DFT (PBEsol) run on intermetallic RuIr (R-3m), (11-20)-oriented surface, 5.4 Å thick layer finished: WF = 4.88 eV
DFT-LDA run on ordered AlTe0.5Se0.5, neutral missing tellurium atom (v_Te) in a sheet, simulation box of 36 atoms (remark: doubtful) finished: E_vac − E_CBM = 4.44 eV
DFT (PBE) run on Hf3ZrCN3 (R3m), (11-20)-oriented surface, 4.9 Å thick layer finished: theoretical band gap = 0.00 eV
DFT (PBE) run on ordered Ta0.5Nb0.5Ru (P4/mmm), (110)-oriented surface, 8.7 Å thick layer finished: nearest-neighbor distance averaged over all atoms = 2.652 angstrom, film thickness (nucleus to nucleus) = 6.711 angstrom, shortest interatomic distance = 2.576 angstrom
DFT (PBE) run on aluminum arsenide, film, in (110) orientation,, approx. thickness 10 Å, N instead of the outermost As finished: theoretical band gap = 0.00 eV
HSE06@PBE run on cesium sodium indium chloride (Fm-3m), (110)-oriented surface, 7.4 Å thick layer finished: theoretical Eg^dir = 4.630 eV; vs measured: bulk Cs2NaInCl6 (Fm-3m): optical gap 4.9 eV (powder, UV-vis absorption)
revPBE run on zirconium aluminum nitride Zr2AlN3 (I4/mmm) (remark: doubtful: it includes the strain energy of another functional's geometry) finished: ΔEf = -1.43 eV/atom
DFT (PBE) run on Ag6Pb6Au2BiSb (Amm2) finished: electronic DOS in a window of about ±0.4 eV centered on the Fermi energy = 0.369 states/eV per atom
PET-OMat-S (machine-learned potential) run on tellurium-I, neutral tellurium vacancy (v_Te), 27-atom cell, chemical potentials of the pure elements (remark: doubtful: it relaxed to a cell whose proportions differ from the given one's by over 8%) finished: defect formation enthalpy ΔHf = 0.77 eV; vs measured: Te (P3121): vacancy formation energy 0.8 eV (single crystal, approximate, from quenched-in acceptor concentration attributed to vacancies, quenching)
LAK run on orthorhombic barium chloride (Pnma), (001)-oriented surface, 9.4 Å thick layer finished: E_vac − E_CBM = 1.29 eV
DFT (PBE) run on CdZnSSe (P3m1), neutral cadmium antisite on the zinc site (Cd_Zn) (next to 1 S and 3 Se), 32-atom cell, chemical potentials of the pure elements (remark: doubtful) finished: defect formation enthalpy ΔHf = 0.32 eV
HSE03 run on B2PSb (P3m1), (11-20)-oriented surface, 3.5 Å thick layer finished: IP = 5.52 eV
PET-MAD-S 1.6 (machine-learned potential) run on Zn2STe (R3m) finished: atomic volume = 23.9 Å³ per atom
r2SCAN meta-GGA run on Ge3SnSi2N8 (C2) finished: theoretical band gap = 2.40 eV
DFT-LDA run on WTaS2Se2 (P-6m2), indium dopant on a tantalum site (In_Ta), 1 in every 4 substituted (remark: doubtful: it includes the strain energy of another functional's geometry) finished: substitution energy E_sub = 4.22 eV
DFT-LDA run on Ba2IrO4, (001) film, about 13 Å thick (on the ordered crystal's own axes), with Sr for the outermost Ba finished: electronic DOS in a window of about ±0.2 eV centered on the Fermi energy = 0.542 states/eV per atom
DFT (PBEsol) run on Cd2Zn2S3Se (P3m1), neutral missing cadmium atom (v_Cd) (site 1 of 2), simulation box of 32 atoms (remark: doubtful: the moment doesn't fit the electron count, so bands are partly filled on this k-mesh) finished: total spin magnetic moment of the cell = 0.804 μ_B, maximum site-projected spin moment = 0.101 μ_B
DFT (PBEsol) run on C15 ZrMo2 (Fd-3m) finished: electronic DOS in a window of about ±0.4 eV centered on the Fermi energy = 0.625 states/eV per atom
DFT (PBE) run on Ca2Si3C (R32), neutral missing carbon atom (v_C), simulation box of 24 atoms finished: mean outward relaxation of the nearest neighbours around the defect = 0.255 angstrom, max. displacement of host atoms = 0.593 angstrom
DFT (PBEsol) run on aluminum hafnium zirconium carbide Al4HfZrC5 (R3m), neutral missing carbon atom (v_C) (site 5 of 5), simulation box of 33 atoms finished: mean outward relaxation of the nearest neighbours around the defect = 0.090 angstrom, max. displacement of host atoms = 0.473 angstrom
DFT (PBEsol) run on Cu3TeS3Cl (R3m), neutral missing copper atom (v_Cu), 32-atom cell, chemical potentials of the pure elements (remark: doubtful: it includes the strain energy of another functional's geometry) finished: defect formation enthalpy ΔHf = 0.63 eV
PBE+D4 run on ordered SiAs0.5P0.5 (Cm), ultrathin sheet, number of layers: 1 (remark: doubtful: it includes the strain energy of another functional's geometry) finished: ΔEf = -0.02 eV/atom
PBE+D3(BJ) run on SnSSe (C2/m) finished: average interlayer spacing = 5.958 angstrom
PET-MAD-S 1.6+D3(BJ) (machine-learned potential) run on Sb4Se3STe2 (Pm) finished: ΔEf = -0.20 eV/atom